Simulation summary

Task: estimate the DFT-PBEsol result for rhombohedral ScInGaAlO<sub>6</sub> (space group R3).
Answer: elastic constant C33 176.2 GPa, elastic constant C44 71.25 GPa, Poisson's ratio (Hill average) 0.261, longitudinal speed of sound in a polycrystal 6.673 km/s, transverse speed of sound in a polycrystal 3.793 km/s and elastic Debye temperature 576.4 K

Task: estimate the DFT-HSE06 result for rhombohedral RuNiF<sub>6</sub> (space group R-3) (with the lattice vectors of FeNiF<sub>6</sub>).
Answer: net moment 0.50 μB/atom

Task: estimate the MS1 result for rhombohedral Mg<sub>2</sub>MoInO<sub>6</sub> (space group R3) (under biaxial strain of +2% in the (0001) plane, other dimensions fixed).
Answer: theoretical band gap 0.00 eV

As measured, unstrained V3Sn (Pm-3n) has a volume of 15.39 Å³/atom (diffraction).
Task: estimate the DFT-HSE06 result for A15 V<sub>3</sub>Sn (uniaxial strain ε = -1.2% along [111]).
Answer: volume 14.8 Å³/atom

Task: estimate the DFT-r2SCAN result for tetragonal MnRu<sub>2</sub>As (space group P4/mmm) (120° spin spiral).
Answer: density of states within about 0.4 eV of the Fermi level 0.623 states/eV per atom and largest spin moment on one atom 3.583 μB

Task: estimate the DFT (LDA) result for orthorhombic RhAuCu<sub>4</sub> (space group Pmmm).
Answer: theoretical band gap 0.00 eV

Task: estimate the HISS result for tetragonal CoIn<sub>6</sub> (space group P4/mmm).
Answer: density of states within about 0.2 eV of the Fermi level 0.450 states/eV per atom

Q: What does DFT (LDA) give for triclinic C<sub>12</sub>H<sub>12</sub>N<sub>2</sub>Po<sub>2</sub> (space group P-1) (remark: doubtful: it includes the strain energy of another functional's geometry)?
A: The energy of formation is -0.02 eV/atom.

Task: estimate the DFT-PBEsol result for orthorhombic Ag<sub>2</sub>CdGeSeTe<sub>3</sub> (space group Aem2) (Cm ordered phase, 42% dissimilar pairs).
Answer: energy relative to the Cm order with 50% unlike pairs 0.864 meV/atom

When C18H10S2 (P21/c) is measured, the volume is 10.55 Å³/atom (120 K, diffraction).
Q: What does DFT (LDA) give for monoclinic C<sub>18</sub>H<sub>10</sub>S<sub>2</sub> (space group P2<sub>1</sub>/c)?
A: The volume is 9.6 Å³/atom.

Q: What does GAM give for orthorhombic CsInHgSe<sub>2</sub> (space group Cmme)?
A: The density of states within about 0.2 eV of the Fermi level is 0.092 states/eV per atom.

Q: What does DFT-r2SCAN give for tetragonal Ta<sub>4</sub>RhSn (space group I422)?
A: The elastic constant C33 is 335.4 GPa, the elastic constant C44 is 2.92 GPa and the Poisson's ratio (Hill average) is 0.450.